SCAN+rVV10 gives monoclinic Na2Bi2O2SSe in Cm, #8 (remark: doubtful: it includes the strain energy of another functional's geometry) a formation energy of -1.00 eV per atom.
DFT-r2SCAN predicts that tetragonal VNbWRu3 in P4mm, #99 (+1.6% (001) biaxial strain) has a lattice constant a of 2.964 Å, a lattice constant c of 10.21 Å, a density of 11.68 g/cm³, a mean distance to the nearest neighbour of 2.622 Å, a shortest distance from Ru to its first shell of neighbours of 2.506 Å and a strain normal to the (001) plane of -1.584 %.
HISS predicts that trigonal HfTa2SiC4 in P3m1, #156 has an elastic constant C33 of 291.1 GPa, an elastic constant C44 of 62.59 GPa, a Poisson's ratio (Hill average) of 0.334, a longitudinal speed of sound in a polycrystal of 5.652 km/s, a transverse speed of sound in a polycrystal of 2.825 km/s and an elastic Debye temperature of 397.7 K.
DFT-PBEsol predicts that monoclinic B7N2P2As3 in Cm, #8 has a formation energy of -0.12 eV per atom.
MACE-MPA-0 (machine-learned potential) predicts that rhombohedral LiNbSe3 in R-3, #148 (remark: without LO-TO splitting) has a highest zone-center phonon of 251 cm⁻¹.
DFT-PBEsol predicts that Mg3Se2Te in P3m1 has a formation energy of -1.06 eV per atom.
HISS gives cubic NiSc in Pm-3m, #221 a volume of 15.7 Å³ per atom. Experiment gives NiSc (Pm-3m) a volume of 15.94 Å³/atom (diffraction).
MACE-MPA-0 (machine-learned potential) predicts that tetragonal Ti4RhCo3 in P4/mmm, #123 has a lowest optical phonon at the zone centre (negative if imaginary) of 61.33 cm⁻¹.
PBEsol+D3(BJ) predicts that trigonal NaAlSe2 in P-3m1, #164 has an electron effective mass of 0.38 electron masses.
CAM-B3LYP predicts that beta-PbO (-1.6% strain applied along the [001] axis) has a calculated band gap of 5.90 eV. Experimentally, unstrained PbO (massicot (β), Pbcm) has a band gap of 2.8 eV (approximate value).
r2SCANh predicts that orthorhombic WS2F2 in Cmcm, #63 has a calculated band gap of 2.03 eV.
DFT-PBEsol predicts that monoclinic CsRb2I3Br6 in C2/m, #12 has an electron effective mass of 0.72 electron masses.
HSEsol predicts that trigonal GeAs4S7 in P-3m1, #164 (lattice fixed to that of GeSb4S7) has a calculated band gap of 0.44 eV.
DFT (LDA) gives bcc V (-1% (111) biaxial strain) a volume of 12.5 Å³ per atom. When unstrained V (Im-3m) is measured, the volume is 13.88 Å³/atom (diffraction).
SOGGA gives Ta5C3P2 in R-3m a formation energy of -0.79 eV per atom.
DFT-PBEsol predicts that tetragonal ZrPtO4 in I4_1md, #109 has an electron effective mass of 1.13 electron masses.